First-principles data

Task: estimate the r²SCAN result for V2MoSi (P42/mmc).
Answer: total magnetic moment per atom 0.00 μB/atom

Q: What does r²SCAN give for the (112) surface of Ta4PtP (P4/mcc)?
A: The surface energy is 2.25 J m⁻².

Q: What does r²SCAN give for Zn2Pt2GeO8 (C2/m)?
A: The ΔHf is -1.15 eV/atom.

Q: What does r²SCAN+rVV10 give for CuZnAuSiTe4 (I-4)?
A: The κL along a at 300 K (BTE, r2SCAN) is 1.68 W/m·K, the b-axis κl at T = 300 K obtained by solving the BTE with the r²SCAN functional is 1.68 W/m·K, the lattice thermal conductivity along the c axis at 300 K (BTE, r2SCAN) is 1.27 W/m·K, the MFP below which phonons contribute 50% of κ_lat at 300 K (r²SCAN, BTE) is 32.1 nm, the lattice contribution to the thermal conductivity at 300 K (directional average, single isotope per element, r2SCAN + BTE) is 1.56 W/m·K and the r2SCAN BTE 4ph share of heat-carrying phonon scattering at T = 300 K is 24.2 %.

When Li2Si (C2/m) is measured, the density is 1.364 g/cm³.
Q: What does r²SCAN give for Li2Si (Pnma)?
A: The density ρ is 1.63 g/cm^3, the ΔE vs. competing phases is 44 meV per atom, the cohesive energy of the solid is 2.83 eV/atom and the DOS at the Fermi level is 0.18 per eV per atom.

Task: estimate the r²SCAN result for Y6Sc7Te14 (R-3) (wavelength: 633, thickness: 10).
Answer: lowest of the three principal plasma energies 3.22 eV, ωp,mid/ωp,max (principal values) 0.94, optical reflectivity at a wavelength of 633 nm 14 %, plasmonic figure of merit −ε′/ε″ at 633 nm 0.00, L* value 44 and CIELAB red–green component 5

Task: estimate the r²SCAN result for Tm2Au2Sn (P42/mnm).
Answer: ρph(300 K) along the best-conducting direction (r2SCAN) 28.06 micro-ohm cm, maximum-to-minimum directional resistivity ratio from the r²SCAN functional 1.61, r2SCAN electron-phonon resistivity at 77 K in the Ziman approximation 8.41 micro-ohm cm, phonon-limited temperature coefficient of resistivity α (r2SCAN, 300 K) 0.340 % per K, Drude relaxation time at 300 K (r2SCAN) 12.0 fs and unscreened plasma frequency ωp from the r²SCAN functional 3.30 eV

Task: estimate the r²SCAN result for the (110) surface of Pb2Te7O16 (C2).
Answer: surface energy 0.36 J m⁻²

Task: estimate the DD-r²SCANH with spin-orbit coupling result for ZrSn2O6 (P42/mnm).
Answer: DD-r²SCANH Eg(min. direct) − Eg(fundamental) 0.00 eV

Q: What does r²SCAN give for a (01-12) slab of Li5Al4 (P-3m1)?
A: The surface energy is 0.88 J m⁻².

Q: What does HSE06 give for K2ThCl6 (P-62m)?
A: The calculated band-gap energy is 5.27 eV.

Task: estimate the r²SCAN+rVV10 result for AgCuZnAlSe4 (I-4).
Answer: lowest of the three principal plasma energies 1.88 eV, ωp,mid/ωp,max (principal values) 1, fraction of incident solar radiation absorbed by a flat surface 73 %, visible light transmittance of a film 10 nm thick 88 %, plasmonic figure of merit −ε′/ε″ at 1064 nm 0.57 and optical reflectivity at a wavelength of 1064 nm 46 %

Q: What does r²SCAN give for Sr3(AsO4)2 (R-3m)?
A: The density ρ is 4.96 g/cm^3, the ΔE vs. competing phases is -162 meV per atom and the cohesive energy of the solid is 5.12 eV/atom.

Task: estimate the r²SCAN result for Pd6ZnBi (P4/mmm).
Answer: volume per atom 15.9 Å³/atom

Q: What does r²SCAN give for Hf2O (Pnnm)?
A: The total magnetic moment per atom is 0.00 μB/atom.

Task: estimate the r²SCAN result for PbYBi3Si3O13 (P63).
Answer: calculated band-gap energy 4.30 eV

When Ga2S3 (Cc) is measured, the band gap is 3.2 eV.
Task: estimate the an optimally tuned hybrid with spin-orbit coupling result for alpha′-Ga2S3 (Cc).
Answer: calculated band-gap energy 3.51 eV

Q: What does r²SCAN give for Sc2SiBSe (P-6m2)?
A: The ΔHf is -1.17 eV/atom.

Q: What does r²SCAN+rVV10 give for vacancy-ordered double perovskite Cs2PtI6?
A: The density ρ is 5.58 g/cm^3, the ΔE vs. competing phases is -77 meV per atom and the cohesive energy of the solid is 2.79 eV/atom.

Task: estimate the r²SCAN result for a (010) slab of YScTe2S2 (P1).
Answer: surface energy 0.20 J m⁻²

Q: What does r²SCAN+DMFT at 600 K with a fixed double counting, paramagnetic, with an assumed rate for phonons give for TaFe2Ru9Ga2Al4 (P-1)?
A: The electrical resistivity at 600 K from dynamical mean-field theory is 189 micro-ohm cm.

Measurements on Ta2O5 (phase not stated) find a formation enthalpy of -3.09 eV/atom (298 K).
Q: What does r²SCANh give for Ta2O5 (C2)?
A: The ΔHf is -2.68 eV/atom.

Task: estimate the PBEsol+DMFT at 600 K result for CaMgMnTi3O8 (R3m) (double counting: following, bands: pbesol, kelvin: 600).
Answer: change in resistivity ρ on lowering the assumed scattering rate from Γ to Γ/10 50 %

Task: estimate the Boltzmann equation in r²SCAN result for Cu3GeO4 (P2/m) (temperature: 300) (remark: without scattering by spins).
Answer: direction-averaged lattice contribution to the thermal conductivity at 300 K from Boltzmann transport theory at the r2SCAN level 12.17 W/m·K, lattice thermal conductivity along the least conductive direction at 300 K (BTE, r2SCAN) 6.07 W/m·K and κL anisotropy (max/min) at 300 K from the r²SCAN phonon BTE 2.76

Task: estimate the HSE06 result for Ag6Cd3Sb4Se9S3 (P1).
Answer: calculated band-gap energy 1.54 eV

Q: What does r²SCAN give for ordered Ga0.25Al0.75N (P-43m) (temperature: 300)?
A: The κL along the highest-κ direction at 300 K (r2SCAN, BTE) is 123.26 W/m·K, the lattice contribution to the thermal conductivity at 300 K (directional average, single isotope per element, r2SCAN + BTE) is 129.08 W/m·K, the r2SCAN BTE 4ph share of heat-carrying phonon scattering at T = 300 K is 1.6 %, the MFP below which phonons contribute 50% of κ_lat at 300 K (r²SCAN, BTE) is 244.8 nm, the κL along a at 300 K (BTE, r2SCAN) is 123.26 W/m·K and the b-axis κl at T = 300 K obtained by solving the BTE with the r²SCAN functional is 123.26 W/m·K.

In experiments on SnSb (Fm-3m), the volume is 28.79 Å³/atom (diffraction).
Q: What does r²SCAN give for SnSb (P63/mmc)?
A: The volume per atom is 29.3 Å³/atom.

Task: estimate the Boltzmann equation in r²SCAN result for orthorhombic ZnGeN2 (temperature: 300).
Answer: direction-averaged lattice contribution to the thermal conductivity at 300 K from Boltzmann transport theory at the r2SCAN level 63.87 W/m·K, lowest directional κL at 300 K (r2SCAN) 61.7 W/m·K, κL anisotropy (max/min) at 300 K from the r²SCAN phonon BTE 1.08, r2SCAN BTE mode-averaged phonon linewidth normalized by frequency at 300 K 0.72 % and ratio of coherence conductivity κc to total lattice thermal conductivity κL at 300 K (BTE with the r2SCAN functional) 0.32 %

Task: estimate the r²SCAN's bands fitted to HSE06's (with spin-orbit coupling) result for AuAlGeTe4 (I-4) (temperature: 600, bands: hse06, carriers: holes, doping: 19).
Answer: energy gap Eg of the band structure used, at the HSE06+SOC level 0.66 eV

Q: What does DD-r²SCANH with spin-orbit coupling give for GaVO4 (Pc)?
A: The DD-r²SCANH Eg(min. direct) − Eg(fundamental) is 0.12 eV.

Task: estimate the Boltzmann equation in r²SCAN+rVV10, with K's mass set to 132.9 result for K2TlAsTe3 (P213) (temperature: 300, mass of: K, mass: 132.9).
Answer: average lattice thermal conductivity at 300 K (BTE, r2SCAN) with the atomic mass of one element changed 0.31 W/m·K, largest eigenvalue of κ_lat (r2SCAN, phonon BTE, T = 300 K, one element's mass altered) 0.31 W/m·K, minimum over directions of the lattice thermal conductivity κl at 300 K from r2SCAN Boltzmann transport with mass substitution on one element 0.31 W/m·K, lattice thermal conductivity anisotropy κ_max/κ_min at 300 K with one element's mass changed (BTE, r2SCAN) 1.00, direction-averaged κL at 300 K without isotope scattering (r2SCAN phonon BTE, modified atomic mass for one element) 0.31 W/m·K and mean relative phonon linewidth at 300 K (BTE, r2SCAN, one element's mass changed) 5.00 %

Task: estimate the r²SCAN result for MgRhIn (Fdd2).
Answer: electrical resistivity of a square nanowire 8 nm wide at 300 K (r2SCAN, with any SOC correction) 46.5 micro-ohm cm, electron mean free time in the Drude model at 300 K 22.1 fs, r2SCAN Ziman electron-phonon resistivity at 77 K, SOC-corrected where applicable 4.14 micro-ohm cm, unscreened plasma frequency ωp from the r²SCAN functional 3.09 eV, d ln ρe-ph/dT at T = 300 K (r2SCAN, SOC-corrected where applicable) 0.356 % per K and resistivity anisotropy ρ_max/ρ_min (r2SCAN, with any spin-orbit correction) 2.17